Calculated properties

Formula	Space group	System	Theory	Remark	Result	measured
Au3 Zr1	Pmmn	(100) slab, 7.2 Å film	HISS+SOC	-	mean density of states in a window of roughly ±0.2 eV centred on EF 0.611 states/eV per atom	-
B4 Ca1 Nb1	P6/mmm	(11-20) slab, 7.7 Å film	hybrid DFT (HSE06)	-	mean density of states in a window of roughly ±0.2 eV centred on EF 0.299 states/eV per atom	-
NbAlC	P4/nmm	(110) surface, 11.1 Å film	DFT (r2SCAN)	-	mean density of states in a window of roughly ±0.2 eV centred on EF 0.442 states/eV per atom	-
Ba1 P1 Sc1	P4/nmm	(100) slab, 10.5 Å film	TASK	-	mean density of states in a window of roughly ±0.2 eV centred on EF 0.896 states/eV per atom	-
Cu2 Nb1	I4/mmm	-	BEEF-vdW	-	mean density of states in a window of roughly ±0.2 eV centred on EF 0.737 states/eV per atom; Fermi-surface average of vF 5.528 10⁵ m/s	-
NaCl-type CeO	-	(001) slab, 14.8 Å film	hybrid DFT (HSE06)	-	mean density of states in a window of roughly ±0.2 eV centred on EF 0.526 states/eV per atom	-
Ca1 Mg1 Y1 Zn1	P4mm	(110) slab, 5.0 Å film	DFT (LDA)	-	mean density of states in a window of roughly ±0.2 eV centred on EF 0.836 states/eV per atom	-
Ir3 Rh1	-	(0001)-oriented film, about 11 Å thick, with Zn for the outermost Ir	DFT (LDA)	doubtful	mean density of states in a window of roughly ±0.2 eV centred on EF 0.934 states/eV per atom	-
Al2 Co1 Ni2	-	(001)-oriented film, about 7 Å thick (on the ordered crystal's own axes), with Pt for the outermost Ni	DFT (PBEsol)	-	mean density of states in a window of roughly ±0.2 eV centred on EF 0.388 states/eV per atom	-
Fe4 Ni1 Pt3	P4/mmm	(110) slab, 7.5 Å film	DFT (PBEsol)	-	mean density of states in a window of roughly ±0.2 eV centred on EF 1.087 states/eV per atom; degree of spin polarisation around EF -52.19 %; highest spin moment of any atom 3.129 μB	-
Ir2 Zr1	I41/amd	(001) slab, 6.2 Å film	hybrid DFT (HSE06)	-	mean density of states in a window of roughly ±0.2 eV centred on EF 0.768 states/eV per atom	-
ordered Ba0.5Sr0.5	I41/amd	(001) slab, 9.6 Å film	WC	-	mean density of states in a window of roughly ±0.2 eV centred on EF 0.821 states/eV per atom	-
Hf1 Mo1 N2	Pnma	(100) slab, 5.4 Å film	HSE12s	-	mean density of states in a window of roughly ±0.2 eV centred on EF 0.254 states/eV per atom	-
In1 Ru1 Sc1	-	(10-10)-oriented film, about 11 Å thick (on the ordered crystal's own axes), with Ge for the outermost In	HSE03	-	mean density of states in a window of roughly ±0.2 eV centred on EF 0.551 states/eV per atom	-
Co1 Ir1 Ni1 Rh1	R3m	(11-20) slab, 7.9 Å film	HISS	-	mean density of states in a window of roughly ±0.2 eV centred on EF 0.289 states/eV per atom; degree of spin polarisation around EF -9.83 %; highest spin moment of any atom 2.308 μB	-
Nb2 Ta1	Cmmm	(010) slab, 20.8 Å film	r2SCAN+SOC	-	mean density of states in a window of roughly ±0.2 eV centred on EF 1.370 states/eV per atom	-
YCoRuGe2	I-4m2	-	hybrid DFT (HSE06)	-	mean density of states in a window of roughly ±0.2 eV centred on EF 0.318 states/eV per atom	-
Ag4 Cu1	-	(0001)-oriented film, about 11 Å thick ({111} on the underlying cubic axes), with Pd for the outermost Ag	hybrid DFT (HSE06)	-	mean density of states in a window of roughly ±0.2 eV centred on EF 0.381 states/eV per atom	-
TiVSn	I4/mmm	(001) surface, 7.1 Å film	DFT (PBEsol)	-	mean density of states in a window of roughly ±0.2 eV centred on EF 0.820 states/eV per atom	-
C1 Hf5 N4	C2/m	(110) slab, 12.1 Å film	hybrid DFT (HSE06)	-	mean density of states in a window of roughly ±0.2 eV centred on EF 0.227 states/eV per atom	-
HfCuZn	P-6m2	(11-20) surface, 10.7 Å film	DFT (PBEsol)	-	mean density of states in a window of roughly ±0.2 eV centred on EF 0.801 states/eV per atom	-
TiTaMoRh	F-43m	(110) surface, 11.1 Å film	hybrid DFT (HSE06)	-	mean density of states in a window of roughly ±0.2 eV centred on EF 0.496 states/eV per atom	-
Cu2 Si2 U1	I4/mmm	-	DFT (r2SCAN)	-	mean density of states in a window of roughly ±0.2 eV centred on EF 0.562 states/eV per atom; degree of spin polarisation around EF 65.72 %; highest spin moment of any atom 2.332 μB	ordered moment = 2 μB (for U, neutron powder diffraction)
Ga3 Pt2 Sc3	-	(10-10)-oriented film, about 12 Å thick (on the ordered crystal's own axes), with Ir for the outermost Pt	rev-vdW-DF2	-	mean density of states in a window of roughly ±0.2 eV centred on EF 0.582 states/eV per atom	-